CaCu5-type Cu₅La was studied in DFT (r2SCAN), where its magnetic moment per atom equals 0.00 Bohr magnetons per atom.
GaCd₂CuTe₄ (I4̄2m) was studied in hybrid DFT (HSE06), where its magnetic moment per atom equals 0.00 Bohr magnetons per atom.
Within hybrid DFT (HSE06), MoCa₂O₄ (Pbca) is found to have a magnetic moment per atom of 0.00 Bohr magnetons per atom.
SnNb₂B (P6₃/mmc) was studied in r2SCAN+rVV10, where its magnetic moment per atom equals 0.00 Bohr magnetons per atom.
BiAuNa₂ (Cmcm) was studied in DFT (r2SCAN), where its magnetic moment per atom equals 0.00 Bohr magnetons per atom.
ZnNdSbO (P4/nmm) was studied in HSEsol (remark: 4f moments left out), where its magnetic moment per atom equals 0.00 Bohr magnetons per atom.
Within DFT (r2SCAN), Dy2Co5B4 (Fmmm) (remark: 4f moments left out) is found to have a magnetic moment per atom of 0.04 Bohr magnetons per atom.
Al₂ZnNi₅ (Cmmm) was studied in DFT (r2SCAN), where its magnetic moment per atom equals 0.00 Bohr magnetons per atom.
Nb5Ga3 (I4/mcm) was studied in DFT (r2SCAN), where its magnetic moment per atom equals 0.00 Bohr magnetons per atom.
Ga₃Fe₁₃ (Pm3̄m) was studied in DFT (r2SCAN), where its magnetic moment per atom equals 2.08 Bohr magnetons per atom.
InHf₃N (Pm3̄m) was studied in DFT (r2SCAN), where its magnetic moment per atom equals 0.00 Bohr magnetons per atom.
Within optB86b-vdW, ZrBiH (P-6m2) is found to have a magnetic moment per atom of 0.00 Bohr magnetons per atom.
Within DFT (r2SCAN), ZnCdGe₂P₄ (I4̄) is found to have a magnetic moment per atom of 0.00 Bohr magnetons per atom.
Zn₃RuHo₂ (R3̄m) was studied in DFT (r2SCAN) (remark: 4f moments left out), where its magnetic moment per atom equals 0.00 Bohr magnetons per atom.
Within DFT (r2SCAN), Ag2HgGeSeS3 (Pmn21) is found to have a magnetic moment per atom of 0.00 Bohr magnetons per atom.
GaSeCl (Pnnm) was studied in HSE06+D3, where its magnetic moment per atom equals 0.00 Bohr magnetons per atom.
Within DFT (r2SCAN), Ti2Ta2In (I4/mmm) is found to have a magnetic moment per atom of 0.00 Bohr magnetons per atom.
SnGe2Si (P-4m2) was studied in DFT (r2SCAN), where its magnetic moment per atom equals 0.00 Bohr magnetons per atom.
Within DFT (r2SCAN), AuPb (P63/mmc) is found to have a magnetic moment per atom of 0.00 Bohr magnetons per atom.
Within DFT (r2SCAN), CePdGa6 (P4/mmm) (remark: the magnetic order is undecided) is found to have a magnetic moment per atom of 0.13 Bohr magnetons per atom. As measured, it has a saturation moment per atom of 0.1375 μB (layered tetragonal, single crystal, in a saturating field, 2 K, SQUID magnetization).
ikunolite (Bi4S3) (R-3m) was studied in rev-vdW-DF2, where its magnetic moment per atom equals 0.00 Bohr magnetons per atom.
columbite Nb₂MgO₆ was studied in DFT (r2SCAN), where its magnetic moment per atom equals 0.00 Bohr magnetons per atom.
6H-perovskite MgBa₃Sb₂O₉ was studied in r2SCANh, where its magnetic moment per atom equals 0.00 Bohr magnetons per atom.
Ta3GeC (Cmcm) was studied in DFT (r2SCAN), where its magnetic moment per atom equals 0.00 Bohr magnetons per atom.